Computed values

1. elpasolite K$_{2}$NaFeF$_{6}$, using the Rb$_{2}$NaFeF$_{6}$ cell parameters: r2SCAN largest local spin magnetic moment μ$_{spin}$ 4.239 μ_B
2. MnP-type FeP (space group Pnma): PBEsol largest local spin magnetic moment μ$_{spin}$ 0.580 μ_B; vs measured: ordered moment = 0.41 μB (MnP type, for Fe, double helix)
3. PbSrFeBiO$_{6}$ (space group F$\bar{4}$3m): r2SCAN (remark: not the ground state) largest local spin magnetic moment μ$_{spin}$ 4.015 μ_B
4. α-HFeO$_{2}$, AFM, alternating (010) planes: r²SCAN+rVV10 largest local spin magnetic moment μ$_{spin}$ 4.007 μ_B; vs measured: HFeO2 (Pnma): ordered moment = 4.45 μB (for Fe, at 15 K, by neutron diffraction, on a powder)
5. Mn4Pd7Ge6 (space group Im-3m): PBE largest local spin magnetic moment μ$_{spin}$ 4.000 μ_B
6. cubic Ba1 Mn1 O6 Sr1 W1 (space group F-43m, #216), at 16 GPa: PBE+U (remark: doubtful: the k-mesh, or the interpolation on it, may be too coarse) largest local spin magnetic moment μ$_{spin}$ 3.832 μ_B
7. ordered Rb$_{0.5}$K$_{0.5}$CoF$_{4}$ (space group Pmmn): r2SCAN largest local spin magnetic moment μ$_{spin}$ 3.190 μ_B
8. Cr$_{2}$Ge$_{2}$O$_{7}$ (space group C2/m): r2SCAN largest local spin magnetic moment μ$_{spin}$ 2.870 μ_B